Simulation summary

Crystal; Space group; System; Functional; Magnetic moment per atom [Bohr magnetons per atom]; experimental value
Hf2CoCu; P4/mmm; on the lattice of Ti2CoCu; AM05; 0.00; -
NiTe; P63/mmc; on the lattice of CrTe; GGA-PBEsol; 0.00; -
titanium vanadium oxide TiVO4; I-4m2; (001) biaxial strain, ε = -0.75%; DFT-LDA; 0.14; -
potassium platinum iron oxide K3PtFeO4; Cmcm; -; r2SCAN meta-GGA; 0.00; -
Cr2I2ClBr3; -; atomically thin sheet, biaxially strained in plane by -0.5%; r2SCAN meta-GGA; 0.75; -
copper chromium niobium oxide Cu2Cr3NbO8; P63mc; -; r2SCAN meta-GGA; 0.64; -
intermetallic MnCoNi6; P4/mmm; -; WC; 1.12; -
Re4S4Se3Te; P3m1; -; DFT-LDA; 0.00; -
intermetallic MnFe2Co4Ni5; Pmmm; under an applied pressure of 12 GPa; GGA-PBE; 1.24; -
molybdenum vanadium sulfide MoVS4; P-6m2; (0001) biaxial strain, ε_∥ = +1%, ε_⊥ = 0; DFT-LDA; 0.00; -
vanadium selenide V3Se4; C2/m; -; r2SCAN meta-GGA; 0.29; -
WVS2Te2; -; atomically thin sheet, biaxially strained in plane by -1.5%; GGA-PBE; 0.08; -
niobium manganese silicide NbMnSi2; Pmn21; -; DFT-LDA; 0.25; -
intermetallic ScFe4Ag2In2; P63/mmc; -; GGA-PBE; 0.00; -
barium lanthanum ruthenium oxide Ba2LaRuO6; P-1; -; mBJ; 0.30; -
tungsten vanadium oxide WVO4; I-4m2; initial structure: F222; GGA-PBE; 0.43; -
HfTi2VO8; Cm; -1.5% biaxial strain in the (001) plane; GGA-PBE; 0.08; -
niobium titanium selenide NbTi3Se8; P-4m2; under an applied pressure of 1 GPa; GGA-PBEsol; 0.09; -
hafnium tungsten titanium oxide Hf2WTiO8; Pm; (001) biaxial strain, ε = -1.6%; PW91; 0.05; -
NiPt; P-6m2; -; r2SCAN meta-GGA; 0.58; Ni0.5Pt0.5 (alloy, Fm-3m): saturation moment per atom 0.22 μB (average moment per atom)
sodium vanadium iron oxide Na4VFe3O8; C2/m; -; r2SCAN meta-GGA; 0.81; -
indium manganese oxide InMnO3; P63cm; -; r2SCAN meta-GGA; 0.00; -
potassium cobalt oxide K2Co2O3; P21/c; -; PBE+U; 0.00; -
tungsten vanadium sulfide WV2S6; -; atomically thin sheet, cell parameters taken from WMo2S6; revPBE; 0.03; -